1. Pb3O4 (space group Pbam), +1% uniaxial strain along [100]: HSE06 average volume per atom 18 A^3/atom; vs lab value: unstrained Pb3O4 (P42/mbc): volume 18.20 Å³/atom (293 K, diffraction)
2. YGa (space group Cmcm): MACE-MPA-0 (machine-learned potential) average volume per atom 24 A^3/atom; vs lab value: volume 23.79 Å³/atom (diffraction)
3. MnFe2PdNi2 (space group P4mm): PBEsol average volume per atom 12 A^3/atom
4. orthorhombic Ti₂Br₅Cl (space group Amm2): HSE06+D3 average volume per atom 29 A^3/atom
5. BaSrScTiO6 (space group F-43m): PBEsol average volume per atom 13 A^3/atom
6. orthorhombic Ti₃MoAl₂ (space group Cmmm), +3% biaxial strain in the (100) plane: r2SCAN average volume per atom 17 A^3/atom
7. hexagonal Al₄SiC₄ (space group P6₃mc): SevenNet-l3i5 (machine-learned potential) average volume per atom 11 A^3/atom; vs lab value: volume 11.20 Å³/atom (298 K, diffraction)
8. rhombohedral CdWF₆ (space group R3̄): PBEsol average volume per atom 23 A^3/atom